Calculated properties

According to r2SCAN, Mo2SiO5 in P-1 has a density ρ of 5.89 g cm⁻³, a decomposition energy ΔE$_d$ (compound minus competing phases) of 73 meV atom⁻¹ and a cohesive energy per atom of 6.01 eV per atom. According to r2SCAN, Sn$_2$C in I4$_1$/amd has a net magnetic moment μ of 0.00 μ_B/atom. According to r2SCAN, CaZnUO5 in Pm has a formation energy of -2.96 eV per atom. As measured, SiC (hexagonal, P63mc) has a mean surface energy of 3 J/m². At the r2SCAN level, a (20$\bar{2}$1) slab of 6H-SiC (remark: may be polar) shows a γ$_{surf}$ of 3.57 J/m^2. At the r2SCAN level, AlTiY$_2$ in P1 shows a formation energy of -0.23 eV per atom. According to LDA, TbCr3Te3 in P-3m1 (remark: 4f moments left out) has a net moment per magnetic atom from an unconstrained noncollinear calculation of 0.00 μ_B and a magnetization allowing for noncollinear spins of 0.00 T. At the r2SCAN level, Rb$_2$GeF$_6$ in I$\bar{4}$2m shows a density ρ of 2.85 g cm⁻³, a decomposition energy ΔE$_d$ (compound minus competing phases) of 420 meV atom⁻¹ and a cohesive energy per atom of 3.77 eV per atom. At the the RPA on formation and cohesion (on r²SCAN's orbitals) level, In$_4$PdBa in Cmcm (remark: from fcc In) shows a RPA formation energy of -0.52 eV per atom. According to r²SCAN+rVV10, MgScSbO5 in P2/c (no spin) has a density ρ of 4.90 g cm⁻³ and a cohesive energy per atom of 5.58 eV per atom. At the r²SCAN+rVV10 level, SnSr$_2$I$_3$ in P$\bar{3}$m1 shows a net magnetic moment μ of 0.00 μ_B/atom. According to r2SCAN, RuCs$_2$O$_4$ in Pnma has a modulus of rigidity of 10 GPa and an E-modulus of 26 GPa. Experimentally, MnBiO3 (C2/c) has a Curie temperature of 100 K (roughly, by magnetometry, on a single crystal). According to r²SCAN+U fit to orders, Monte Carlo, monoclinic MnBiO$_3$ in C2/c has a Curie point from a fit to magnetic orderings of 423 K. At the r²SCAN+rVV10 level, NiZnLa$_2$S$_5$ in Pbcm shows a calculated band gap of 0.37 eV. According to r²SCAN+U, ScGaTiO5 in P21/c (no spin) has an atomic volume of 11.8 Å3/atom. At the r2SCAN level, Hf3O5 in P-1 shows a density ρ of 10.52 g cm⁻³, a decomposition energy ΔE$_d$ (compound minus competing phases) of 71 meV atom⁻¹, a cohesive energy per atom of 7.66 eV per atom and an electronic density of states at the Fermi level N(E$_F$) of 0.06 per eV per atom. Experiment gives V2CuS4 (spinel, Fd-3m) a band gap of 0 eV (a metal, no gap). According to PBEsol+DMFT at 600 K with a fixed double counting, paramagnetic, V$_2$CuS$_4$ in F$\bar{4}$3m (double counting: fixed, kelvin: 600) has a calculated paramagnetic-phase band gap from dynamical mean-field theory of 0.0 eV, a largest screened local moment along one axis from paramagnetic DMFT of 0.80 μ_B and a maximum instantaneous local moment along a single axis (DMFT) of 1.98 μ_B.